| crystal | symmetry | system | method | remark | result | measured |
|---|---|---|---|---|---|---|
| cubic TaSrO3 | - | - | rev-vdW-DF2 | doubtful | density of electronic states g(E) within roughly 0.2 eV on either side of the Fermi level 0.227 states/eV per atom | - |
| orthorhombic rubidium aluminate | Pna21, no. 33 | -3% biaxial strain in the (001) plane, other dimensions held | SevenNet-l3i5+D3(BJ) (machine-learned potential) | doubtful | energy relative to the unstrained structure 18.76 meV/atom; avg. in-plane stress (+ = tension) -6.796 GPa | - |
| GaSe | - | sheet | DFT (r2SCAN) | - | ionization energy 6.1 eV | - |
| trigonal Cd6SeSTe4 | P3, no. 143 | +1.2% uniaxial strain along [1-100] | DFT (r2SCAN) | - | a-axis lattice constant 7.858 angstrom; cell parameter along the c axis 7.357 angstrom; crystallographic density Dx 5.519 g/cm^3; average nearest-neighbor distance ⟨dNN⟩ 2.691 angstrom; distance from sulfur to the closest atom in its first coordination shell 2.557 angstrom; longest S bond length in the first coordination shell 2.603 angstrom | - |
| Sr2HfZrO6 | Pmm2 | - | DFT (PBEsol) | - | longest O bond length in the first coordination shell 2.133 angstrom | - |
| orthorhombic Cu2CdZnF8 | Cmme, no. 67 | - | SevenNet-0 (machine-learned potential) | - | highest phonon frequency at q = 0 for the cell used in the calculation 469.7 cm^-1; relative energy E_rel (reference: I422 ordering) -1.955 meV/atom | - |
| La2FeAlO6 | P4/mmm | - | hybrid DFT (HSE06) | doubtful | maximum local spin moment 1.854 μ_B | - |
| rhombohedral AlCu2Ag | R-3m, no. 166 | at 16 GPa | optB88-vdW | - | average volume per atom 13 A^3/atom | - |
| zinc-blende copper(I) chloride | F-43m, no. 216 | started as R3m | DFT (PBEsol) | - | average volume per atom 19 A^3/atom | volume = 19.90 Å³/atom (diffraction) |
| orthorhombic Pb4SSeTe2 | Pmm2, no. 25 | +1.6% biaxial strain in the (001) plane | DFT (r2SCAN) | - | computed smallest valence-to-conduction band gap at the same k-point 0.790 eV | - |
| monoclinic VNiMn2O6 | P21/m, no. 11 | - | PBE+U | - | formation enthalpy -1.9 eV atom⁻¹ | - |
| tetragonal Zr3NbO8 | I4/mmm, no. 139 | at 4.5 GPa | PET-OMAD-S (machine-learned potential) | - | average volume per atom 10 A^3/atom | - |
| cubic lanthanum disilicate | Fd-3m, no. 227 | -2.4% uniaxial strain along [001] | DFT (PBE) | - | computed smallest valence-to-conduction band gap at the same k-point 3.793 eV | - |
| rhombohedral RbCs3ClI3 | R-3m, no. 166 | - | MACE-MPA-0 (machine-learned potential) | - | Voigt–Reuss–Hill shear modulus 6.10 GPa; Hill Young's modulus EH 15.49 GPa; stiffness matrix element C11 19.14 GPa; stiffness matrix element C12 6.69 GPa; stiffness matrix element C13 8.36 GPa; stiffness matrix element C33 16.09 GPa | - |
| monoclinic Zr2N2O | P21/m, no. 11 | started as P21/m | DFT (r2SCAN) | - | formation enthalpy -2.3 eV atom⁻¹ | - |
| trigonal SnZrHfS6 | P3m1, no. 156 | - | PBE+D3(BJ) | - | computed E_gap 0.8 eV | - |
| tetragonal IrW | P4/nmm, no. 129 | - | DFT (PBEsol) | - | computed E_gap 0.0 eV | - |
| orthorhombic Co4Ir2MoW | Amm2, no. 38 | +2.4% shear strain between [001] and [100] | PET-OMat-S (machine-learned potential) | - | energy relative to the unstrained structure 2.825 meV/atom; shearing stress (τ) 2.931 GPa | - |
| cubic calcium sulfide | Fm-3m, no. 225 | on the lattice of CaSe | DFT (r2SCAN) | - | hole effective mass (harmonic mean over directions) 0.573 mₑ | - |
| monoclinic Al4P2AsSb | Cm, no. 8 | +3% uniaxial strain along [010] | DFT (LDA) | - | CBM effective mass 0.36 mₑ | - |
| cubic palladium diselenide | Pa-3, no. 205 | started as pyrite | DFT (LDA) | - | formation enthalpy -0.3 eV atom⁻¹ | - |
| AuIn2 | Fm-3m | - | LAK | - | density of electronic states g(E) within roughly 0.2 eV on either side of the Fermi level 0.356 states/eV per atom; average Fermi velocity 11.56 10⁵ m/s | - |
| orthorhombic Zn3Mg2O5 | Imm2, no. 44 | -1% uniaxial strain along [100] | DFT (PBEsol) | - | longest O bond length in the first coordination shell 1.982 angstrom; avg. transverse strain εT 0.355 % | - |
| indium monoselenide | - | sheet, +4.8% biaxial strain in its plane | SevenNet-0 (machine-learned potential) | - | energy relative to the unstrained structure 29.90 meV/atom; mean normal membrane stress (tension positive) 2.573 N/m | - |
| monoclinic Al3InCd2O8 | Cm, no. 8 | +3% biaxial strain in the (001) plane | DFT (PBEsol) | - | average volume per atom 12 A^3/atom | - |
| TiSi2C3 | P3m1 | - | PET-OMat-S (machine-learned potential) | - | Voigt–Reuss–Hill shear modulus 91.68 GPa; Hill Young's modulus EH 235.7 GPa; stiffness matrix element C11 362.5 GPa; stiffness matrix element C12 103.8 GPa; stiffness matrix element C13 82.48 GPa; stiffness matrix element C33 384.0 GPa | - |
| monoclinic GaAlIn4As2Sb4 | Cm, no. 8 | - | DFT (PBEsol) | - | a-axis lattice constant 7.633 angstrom; lattice parameter b 13.28 angstrom; cell parameter along the c axis 7.635 angstrom; crystallographic density Dx 5.437 g/cm^3; average nearest-neighbor distance ⟨dNN⟩ 2.613 angstrom; conventional unit cell angle β 109.7 deg | - |
| rhombohedral barium nickel vanadate | R-3, no. 148 | - | PBE+U | - | a-axis lattice constant 5.084 angstrom; cell parameter along the c axis 22.98 angstrom | a = 5.037, c = 22.33 Å (diffraction) |
| trigonal Al4Se3S | P3m1, no. 156 | - | PBE+D3(BJ) | - | formation enthalpy -0.7 eV atom⁻¹ | - |
| orthorhombic PdTiSi2 | Pmc21, no. 26 | -1% biaxial strain in the (100) plane | DFT (PBEsol) | - | a-axis lattice constant 3.775 angstrom; lattice parameter b 4.718 angstrom; cell parameter along the c axis 6.476 angstrom; crystallographic density Dx 6.059 g/cm^3; average nearest-neighbor distance ⟨dNN⟩ 2.431 angstrom; distance from palladium to the closest atom in its first coordination shell 2.427 angstrom | - |
| trigonal Ga3AlCa4Si4H4 | P3m1, no. 156 | - | MACE-MPA-0 (machine-learned potential) | - | average volume per atom 17 A^3/atom | - |
| tetragonal tantala | I4/mmm, no. 139 | at 10 GPa | MACE-MPA-0 (machine-learned potential) | - | average volume per atom 18 A^3/atom | Ta2O5 (Pmmm) at ambient pressure: volume = 12.73 Å³/atom (diffraction) |